Simulation summary

* monoclinic GdNbO4, Ta_Gd center, 1/4 substitution: r2SCAN+SOC theoretical widest gap in the density of states around E_F 2.957 eV, theoretical energy gap between occupied and unoccupied states 0.000 eV; vs observed: GdNbO4 (C2/c): optical gap = 4.93 eV (from a fit that allows for excitons, at an unstated temperature, by diffuse reflectance, on a powder)
* fluorite NpO2, (1 1 1) slab, d_slab = 12.3 Å: HSEsol largest local magnetic moment (spin contribution) 2.656 μ_B
* ScSn3 in P63/mmc: DFT-PBEsol DOS near E_F (about ±0.4 eV) 0.590 states/eV per atom
* ScTeI in Pmmn, two-dimensional (2D) nanosheet, 3 ML: DFT (LDA) hole effective mass (harmonic mean over directions) 0.219 mₑ
* MnAl5 in P21/m, Sn_Al center (site 4 of 4), 1/30 substitution: DFT-HSE06 DOS near E_F (about ±0.4 eV) 0.324 states/eV per atom
* BaO6Br2 in C2/c, neutral V_Br center, 36-atom supercell, referenced to the pure elements: DFT-r2SCAN ΔE_f 1.2 eV
* Mg3CdSn2O8 in Imm2, neutral Cd_Mg center (4-fold site), cell size N_atoms = 28: B1WC theoretical widest gap in the density of states around E_F 3.358 eV, theoretical energy gap between occupied and unoccupied states 3.358 eV
* ScCoAl5 in P4/mmm, Mn substituting for Co, 1 in 4: optB88-vdW DOS near E_F (about ±0.4 eV) 0.399 states/eV per atom
* Ti2Nb4CN5 in P1, B_N center (site 1 of 5), 1/15 substitution: DFT-r2SCAN substitutional energy 1.6 eV
* TlInTiF6 in Cm, (010) surface, 9.1 Å film: DFT-HSE06 theoretical direct gap E_g,dir 4.146 eV
* Zr2Ta4C5Si in Pm, Nb_Ta center (6-fold site), 1/8 substitution: DFT-r2SCAN lattice parameter a 5.628 Å, length of lattice vector b 3.213 Å, lattice constant c 8.639 Å, mean distance between the dopant and its 6 nearest neighbours 2.307 Å, relative variation of the volume per atom 0.173 %
* FeCo3B4 in Pm, neutral V_Fe center, 32-atom supercell, referenced to the pure elements: PET-OMat-S (machine-learned potential) ΔE_f 1.6 eV
* Ti5In in Amm2, (010) surface, 8.8 Å film: DFT-PBEsol workfunction 3.4 eV
* Y2Sc2In2O in I4/mmm: MACE-MPA-0 (machine-learned potential) arithmetic mean of the Voigt and Reuss shear moduli 39.07 GPa, VRH-averaged elastic modulus E 97.43 GPa, elastic constant C11 111.7 GPa, elastic constant C12 57.01 GPa, elastic constant C13 33.53 GPa, elastic constant C33 108.8 GPa
* Ba8La in I4/mmm, (100) surface, 6.3 Å film: MACE-MPA-0 (machine-learned potential) E_surf 0.3 J/m2
* orthorhombic CuGeO3 in Pmma, Cd_Ge center, 1/6 substitution: rVV10 (remark: not the ground state) theoretical energy gap between occupied and unoccupied states 0.044 eV
* Mn2Co2SiGe in P-6m2, (11-20) slab, d_slab = 6.0 Å: PBEsol+DMFT theoretical E_gap 0.0 eV
* Sr2NiO3Cl, (100) film, about 8 Å thick, with V for the outermost Ni: DFT-PBEsol largest local magnetic moment (spin contribution) 1.419 μ_B
* MgZrZn2 in P4/mmm: r2SCAN+SOC E_form -0.2 eV/atom
* CdZn2Se3 in I-4m2, Ag substituting for Cd, 1 in 5: DFT (LDA) (remark: doubtful) total magnetic moment per cell 0.490 μ_B, largest local magnetic moment (spin contribution) 0.060 μ_B
* Rb2PdO2 in Immm, (0 1 0) slab, d_slab = 6.1 Å: r2SCAN+D3(BJ)-ATM theoretical direct gap E_g,dir 0.690 eV
* Ge3Si3N8 in P-6, neutral F_i center, cell size N_atoms = 28: DFT-PBEsol (remark: doubtful) total magnetic moment per cell 0.192 μ_B, largest local magnetic moment (spin contribution) 0.014 μ_B
* Zr3CuAl3Si2 in P-62m, (10-10) surface, 5.8 Å film: DFT-r2SCAN DOS near E_F (about ±0.2 eV) 0.656 states/eV per atom
* YTiNO2 in I212121, C_N center, 1/8 substitution: DFT-HSE06 theoretical widest gap in the density of states around E_F 1.247 eV, theoretical energy gap between occupied and unoccupied states 1.247 eV, total magnetic moment per cell 1 μ_B, largest local magnetic moment (spin contribution) 0.421 μ_B
* In5Ga3P4As4 in P3m1, Al substituting for In (site 3 of 5), 1 in 15: SCAN theoretical widest gap in the density of states around E_F 0.359 eV, theoretical energy gap between occupied and unoccupied states 0.359 eV
* Li2CuAs in P-3m1, Na substituting for Li, 1 in 36: r2SCAN+SOC DOS near E_F (about ±0.4 eV) 0.061 states/eV per atom
* CuMnBiSe3 in P21/m, (0 1 0) slab, d_slab = 7.9 Å: r2SCAN+rVV10 (remark: not the ground state; doubtful: it includes the strain energy of another functional's geometry) E_surf 0.4 J/m2
* Ta5Cr in C2/m: MACE-MPA-0 (machine-learned potential) cell volume per atom 17 Å^3/atom
* Ga2TeSe in P3m1, two-dimensional (2D) nanosheet, 2 ML: DFT (LDA) (remark: doubtful) ionisation energy 4.8 eV
* FeP4, thin film exposing the (110) face, ca. 9 Å thick: DFT-HSE06 theoretical direct gap E_g,dir 1.828 eV
* KLiCu2Cl4 in I222, (0 0 1) slab, d_slab = 8.0 Å: rev-vdW-DF2 (remark: doubtful: the result may owe much to the strain of another method's geometry) electron affinity χ 3.2 eV
* LaCoGe3 in I4mm, In_Ge center (5-fold site), 1/15 substitution: r2SCAN+rVV10+SOC DOS near E_F (about ±0.4 eV) 0.379 states/eV per atom